First-principles data

Task: estimate the GW (G0W0 from PBE) result for Ga₃PAs₂ (Cm) (Imm2 order).
Answer: theoretical band gap 1.7 eV

Task: estimate the HSE06@PBE result for KBe₂BO₃F₂ (R32).
Answer: theoretical band gap 8.0 eV
When it is measured, the optical gap is 8.45 eV (UV absorption edge).

Q: What does PBE0@PBE give for scheelite-type lead tungstate (I4₁/a)?
A: The theoretical band gap is 5.2 eV.
Experimentally, PbWO4 (I41/a) has a band gap of 4.7 eV (thermoluminescence and photocurrent).

Q: What does PBE0 give for Ge₂SiC (P6̄m2) (at 2 GPa)?
A: The theoretical band gap is 0.0 eV.

Q: What does DFT (LDA) give for a 2D slab of ordered WS₁.₅Se₀.₅ (+3% uniaxial strain along a shortest lattice vector, other dimensions held)?
A: The theoretical band gap is 1.7 eV.

Q: What does DFT-PBEsol give for rhombohedral bismuth (R3̄m) (-0.75% biaxial strain in the (0001) plane)?
A: The theoretical band gap is 0.0 eV.
Experiment gives unstrained Bi (R-3m) a smallest direct gap of 0.01 eV (semimetal, gap at L point, approximate).

Q: What does DFT-PBE give for MgSiAs2 (Pna21)?
A: The theoretical band gap is 1.4 eV.
Experimentally, MgSiAs2 (I-42d) has a band gap of 1.83 eV.

Q: What does DFT-HSE06 give for ScGa₂AlN₄ (P3m1) (at 8 GPa)?
A: The theoretical band gap is 3.9 eV.

Q: What does DFT-PBE give for K2ClI (R-3m)?
A: The theoretical band gap is 4.1 eV.

Task: estimate the DFT-HSE06 result for rocksalt aluminum nitride (+1.6% biaxial strain in the (111) plane).
Answer: theoretical band gap 5.7 eV
In experiments on unstrained AlN (phase not stated), the band gap is 6.2 eV (extrapolated to 0 K, Varshni fit).

Task: estimate the r2SCAN+D3(BJ) result for ordered MoS₀.₅Se₁.₅ (P2/m) (+1.5% shear strain between [010] and [001]).
Answer: theoretical band gap 0.9 eV

Q: What does GFN1-xTB (tight binding) give for Si2CGe (Cm)?
A: The theoretical band gap is 0.0 eV.

Q: What does DFT-HSE06 give for lead metastannate (PbSnO₃) (Amm2)?
A: The theoretical band gap is 2.3 eV.
In experiments on PbSnO3 (Fd-3m), the band gap is 2.8 eV (powder, UV-vis diffuse reflectance).

Task: estimate the HSE03 result for ZrVS4 (P-6m2) (+0.5% biaxial strain in the (0001) plane).
Answer: theoretical band gap 0.0 eV

Task: estimate the HSE06@PBE result for In₂GaAlO₆ (Cm).
Answer: theoretical band gap 3.5 eV

Q: What does PW91 give for ordered AlAs₀.₂₅Sb₀.₇₅ (Cmmm)?
A: The theoretical band gap is 0.0 eV.

Task: estimate the revPBE result for w-boron nitride.
Answer: theoretical band gap 5.4 eV
As measured, BN (phase not stated) has a band gap of 6.0 eV.

Q: What does MS2 give for palladium monosilicide (PdSi) (P2₁3)?
A: The theoretical band gap is 0.0 eV.
As measured, PdSi (B31, Pnma) has a band gap of 0 eV (a metal, no gap).

Task: estimate the DFT-HSE06 result for a 2D slab of SnHfS₂Se₂ (remark: doubtful: the gap is so narrow that the bands may be crossed or inverted).
Answer: theoretical band gap 0.1 eV

Task: estimate the DFT-r2SCAN result for W2MoN3 (Imm2) (Imm2 order with 42% unlike pairs).
Answer: theoretical band gap 0.0 eV

Task: estimate the DFT-PBE result for InBSb2 (P3m1) (at 1.5 GPa).
Answer: theoretical band gap 0.0 eV

Task: estimate the PBE0@PBE result for Ge₂SnSiO₈ (Immm) (-2.4% biaxial strain in the (010) plane, other dimensions held).
Answer: theoretical band gap 5.2 eV

Q: What does PBE0 give for antiperovskite Sr₃SnO (Pm3̄m)?
A: The theoretical band gap is 0.3 eV.

Task: estimate the DFT-HSE06 result for spinel copper(II) gallate (Fd3̄m).
Answer: theoretical band gap 0.0 eV
Experimentally, CuGa2O4 (amorphous) has an optical gap of 3.59 eV (film, as-deposited by RF sputtering, not crystallized, Tauc plot).